Computed values

Within MACE-MPA-0 (machine-learned potential), tetragonal Pt3CuAl2 (P4/mmm) is found to have a volume per atom of 14.3 Å³/atom.
Within r²SCAN, Rb2TiSb2 (Ibam) is found to have a volume per atom of 41.1 Å³/atom.
orthorhombic ordered Zr2Al0.75In0.25 (Imm2) was studied in MACE-MPA-0 (machine-learned potential), where its volume per atom equals 20.9 Å³/atom.
Within N12, tetragonal TaNi3Al2 (P4/mmm) is found to have a volume per atom of 12.3 Å³/atom.
Measurements on ZnSe (F-43m) find a volume of 22.76 Å³/atom (diffraction). Within r²SCAN, ZnSe (R3m) is found to have a volume per atom of 22.7 Å³/atom.
trigonal ordered Hf1.5Zr3Ti1.5FeSe2 (P31m) was studied in r²SCAN, where its volume per atom equals 18.3 Å³/atom.
Measurements on MnO2 (I4/m) find a volume of 11.43 Å³/atom (diffraction). hollandite-type manganese dioxide was studied in r²SCAN (remark: not the ground state), where its volume per atom equals 11.2 Å³/atom.
Within PBEsol, rhombohedral CdSnCl6 (R-3) is found to have a volume per atom of 24.3 Å³/atom.
cubic ZrPtPdIn (F-43m) was studied in r²SCAN, where its volume per atom equals 17.9 Å³/atom.
monoclinic Y2BiCu3O6 (C2/m) was studied in PBEsol, where its volume per atom equals 15.6 Å³/atom.
Within PBEsol, monoclinic Ni2MnFe (C2) (remark: doubtful) is found to have a volume per atom of 10.7 Å³/atom.
Within HSE06, tetragonal thallium(I) periodate (I4_1/a) is found to have a volume per atom of 19.6 Å³/atom.
Within PBEsol, rhombohedral BaSr2La4O9 (R3) is found to have a volume per atom of 18.5 Å³/atom.
orthorhombic CdScTa (Fmm2) was studied in PET-OMat-S (machine-learned potential), where its volume per atom equals 20.4 Å³/atom.
Experimentally, Te (P3121) has a volume of 34.00 Å³/atom (diffraction). Within LDA, trigonal tellurium (P3_121) (remark: doubtful: it relaxed to a cell whose proportions differ from the given one's by over 8%) is found to have a volume per atom of 31.0 Å³/atom.
monoclinic In2GaSbP2 (C2/m) was studied in PBEsol, where its volume per atom equals 21.2 Å³/atom.